Crystal & Symmetry & System & Theory & Remark & Result & lab value \\
\hline
(10$\bar{1}$0)-oriented cerium(III) bromide surface & P6$_{3}$/m, #176 & 13.8 Å film & HSE06 hybrid DFT & - & ionization potential 7.71 eV & - \\
MnIr$_{2}$Ni$_{6}$ & P$\bar{1}$, #2 & - & r2SCAN meta-GGA & not the ground state & net magnetic moment 0.95 μB per atom & - \\
(100)-oriented Cs$_{2}$NiCl$_{5}$ surface & I4mm, #107 & 7.2 Å film & HSE06 hybrid DFT & - & surface energy 0.10 J/m² & - \\
Cu3Au-type PtCu$_{3}$ & - & Mo$_{Cu}$ defect, 1 in 24 & rev-vdW-DF2 & doubtful: it includes the strain energy of another functional's geometry & substitution energy 0.61 eV & - \\
CaTi$_{2}$O$_{4}$ & Cmcm, #63 & Zn$_{Ti}$ defect, 1 in 12 & HSE06 hybrid DFT & - & density of states within about 0.4 eV of the Fermi level 0.041 states/eV per atom & - \\
Au2Cu3 & R-3m & (0001) surface, 10.7 Å film & HSE12 & - & density of states within about 0.2 eV of the Fermi level 0.197 states/eV per atom & - \\
ZrTi$_{2}$MoZn$_{2}$ & Cmmm, #65 & - & optB88-vdW & - & density of states within about 0.4 eV of the Fermi level 0.859 states/eV per atom & - \\
(110)-oriented V$_{9}$Ir surface & C2/m, #12 & 7.9 Å film & r²SCAN+SOC & - & surface energy 3.05 J/m² & - \\
alpha-CTa2 & P-3m1 & (11-20) surface, 7.7 Å film & DFT (PBEsol) & - & surface energy 3.80 J/m² & - \\
WCo$_{3}$Al$_{2}$ & P4/mmm, #123 & - & optB88-vdW & doubtful: it includes the strain energy of another functional's geometry & formation energy -0.37 eV per atom & - \\
thortveitite (scandium disilicate) & - & - & r2SCAN meta-GGA & - & lattice constant a 6.513 Å; lattice constant b 8.499 Å; lattice constant c 4.689 Å & a = 6.505, b = 8.501, c = 4.68 Å (295 K, powder X-ray diffraction, on the paper's own axes) \\
AlB2-type vanadium diboride & - & Hf$_{V}$ defect, 1 in 8 & PET-OMAD-S (machine-learned potential) & - & substitution energy -0.04 eV & - \\
Ta$_{4}$InC$_{2}$As & P$\bar{6}$m2, #187 & Si$_{As}$ defect, 1 in 4 & HSE06 hybrid DFT & - & substitution energy 0.41 eV & - \\
(101)-oriented Ti$_{5}$PdSb$_{2}$ surface & I4/mcm, #140 & 11.5 Å film & HSE06 hybrid DFT & - & density of states within about 0.2 eV of the Fermi level 0.649 states/eV per atom & - \\
LaAuZn2Ge & I4mm & (100) surface, 4.2 Å film & r2SCAN meta-GGA & - & work function 3.98 eV & - \\
(010)-oriented YNiZn$_{3}$ surface & P2$_{1}$/m, #11 & 8.0 Å film & vdW-DF & - & density of states within about 0.2 eV of the Fermi level 0.574 states/eV per atom & - \\
(110)-oriented In$_{2}$AlP$_{3}$ surface & Cmc2$_{1}$, #36 & 8.0 Å film & HSE12 & - & ionization potential 6.15 eV & - \\
(010)-oriented Al$_{5}$P$_{4}$As surface & Cm, #8 & 5.8 Å film & HSE06 hybrid DFT & - & calculated band gap 1.05 eV & - \\
NbCuTe2 & P21/m & (001) surface, 20.6 Å film & HSE06 hybrid DFT & - & work function 4.28 eV & - \\
Hf$_{2}$Ni$_{4}$ZnIn & - & film with its surfaces parallel to the (10$\bar{1}$0) planes, about 7 Å thick, with Pt for the outermost Ni & vdW-DF-cx & - & work function 4.66 eV & - \\
Mo$_{2}$STe$_{3}$ & C2/m, #12 & freestanding sheet, 3 layers & DFT-LDA & doubtful & electron affinity 4.53 eV & - \\
Na$_{6}$CdGe$_{2}$ & C2/m, #12 & Va$_{Cd}^{0}$ defect, 36-atom cell & MS-B86bl & - & density of states within about 0.4 eV of the Fermi level 0.337 states/eV per atom & - \\
(110)-oriented Ti$_{2}$Nb$_{3}$N$_{5}$ surface & I4/mmm, #139 & 8.6 Å film & DFT (PBEsol) & - & work function 2.99 eV & - \\
Hf$_{3}$Si$_{2}$ & P4/mbm, #127 & Na$_{Hf}$ defect (6-fold site), 1 in 18 & r2SCAN meta-GGA & - & density of states within about 0.4 eV of the Fermi level 0.583 states/eV per atom & - \\